Calculated properties

Q: What does vdW-DF-C09 give for TiV2Au [F-43m]?
A: The mean density of states in a window of roughly ±0.2 eV centred on EF is 1.240 states/eV per atom and the Fermi velocity averaged over the Fermi surface is 2.211 10⁵ m/s.

Q: What does r2SCAN give for ordered Mg₀.₂₅Cd₀.₂₅Zn₀.₅S [Amm2]?
A: The a is 3.928 Å, the b is 7.851 Å, the length of lattice vector c is 11.26 Å, the theoretical density is 3.784 g/cm^3 and the mean nearest-neighbour distance is 2.383 Å.

Q: What does PBEsol give for Sr₃PbO₄ [Amm2] (biaxial ε∥ = +4.5%, (100) plane) (remark: without LO-TO splitting)?
A: The highest optical phonon frequency at Γ is 305 cm^-1.

Task: estimate the HSE06 result for AlN.
Answer: calculated Eg (direct) 5.630 eV
As measured, AlN (P63mc) has a band gap of 6.19 eV (7 K).

Task: estimate the PBEsol result for BSiPN₄ [R3] (biaxial ε∥ = +1.5%, (101̄0) plane).
Answer: low-frequency dielectric constant 6.8

Task: estimate the mBJ result for ordered Sc₀.₅Al₀.₅N [C2/m].
Answer: calculated energy band gap 2.47 eV

Q: What does LDA give for YAu2 [I4/mmm]?
A: The atomic volume is 19.6 A^3/atom.

Q: What does r2SCANh give for beta-cristobalite SiO₂ [I4̄2d] (biaxial ε∥ = -0.8%, (001) plane)?
A: The atomic volume is 14.8 A^3/atom.
Experimentally, unstrained SiO2 (P3221) has a volume of 12.58 Å³/atom (298 K, diffraction).

Task: estimate the OFR2 result for Pb₂CdS₂Se [P3̄m1].
Answer: calculated energy band gap 0.72 eV

Task: estimate the HSE06 result for LaPtIrP₂ [I4̄m2].
Answer: mean density of states in a window of roughly ±0.2 eV centred on EF 0.542 states/eV per atom, C11 244.0 GPa, C12 133.8 GPa, C13 90.12 GPa, C33 151.5 GPa and C44 -15.81 GPa

Q: What does PBEsol give for AgCuIn₂S₄ [I4̄2m]?
A: The E_form is -0.48 eV per atom.

Task: estimate the HSE06 result for ScInS₂ [P6₃/mmc] (-4.5% equibiaxial strain in (0001), other strain components zero).
Answer: calculated energy band gap 0.80 eV

Q: What does PBEsol give for Ti₂MoC₂Si [P3m1]?
A: The lowest zone-centre optic mode frequency (negative when imaginary) is 82.64 cm^-1.

Q: What does HSE06 give for Ca₂HfS₄ [I4/mmm]?
A: The calculated Eg (direct) is 1.467 eV and the median of the optical transition energies is 5.804 eV.

Q: What does PBEsol+SOC give for TiCoGe [P-62m] (-3.6% uniaxial strain along [11-20])?
A: The mean density of states in a window of roughly ±0.2 eV centred on EF is 0.803 states/eV per atom and the largest on-site spin moment is 0.046 Bohr magnetons.

Q: What does SG4 give for CdTiO₃ [R3c] (fixed MgTiO₃ cell)?
A: The average electronic part of the relative permittivity is 6.583, the long-wavelength refractive index n∞ averaged over polarisation directions is 2.566 and the double refraction (ne − no) is -0.016.

Q: What does PBEsol give for Cd₂Sn₃O₈ [C2/m] (P = 4.5 GPa) (remark: without LO-TO splitting)?
A: The highest optical phonon frequency at Γ is 650 cm^-1.

Task: estimate the PBEsol+D3 result for 3R-GaSe.
Answer: calculated Eg (direct) 0.924 eV
As measured, it has a band gap of 2.01 eV (295 K, photoluminescence peak).

Q: What does r2SCAN give for La₂Ti₄PdRh₃ [Amm2]?
A: The theoretical density is 7.293 g/cm^3, the mean nearest-neighbour distance is 2.684 Å, the a is 6.143 Å, the b is 6.145 Å, the length of lattice vector c is 10.67 Å and the average distance from Rh to its 5 nearest neighbors is 2.557 Å.

Task: estimate the PET-MAD-S 1.6 (machine-learned potential) result for BaMgGaSn₂ [I4̄m2] (remark: without LO-TO splitting).
Answer: highest optical phonon frequency at Γ 232 cm^-1

Task: estimate the PBEsol result for ordered In₀.₂₅Ga₀.₇₅P₀.₂₅Sb₀.₅As₀.₂₅ [Pmm2] (ε_[001] = -1%, uniaxial).
Answer: calculated energy band gap 0.00 eV

Q: What does PBEsol give for ordered InAs₀.₄Sb₀.₆ [Imm2]?
A: The G_VRH is 22.58 GPa, the VRH Young's modulus is 58.39 GPa, the VRH Poisson's ratio is 0.293, the calculated Vickers hardness (empirical relation) is 3.409 GPa, the aggregate compressional wave velocity VP is 3.689 km/s and the polycrystalline transverse sound velocity is 1.996 km/s.

Q: What does SevenNet-l3i5 (machine-learned potential) give for IrNi5 [Cmmm]?
A: The bulk modulus B0 is 243 GPa.

Task: estimate the HSEsol result for KLa₂RuO₆ [C2/m] (remark: not the ground state).
Answer: lowest zone-centre optic mode frequency (negative when imaginary) 59.58 cm^-1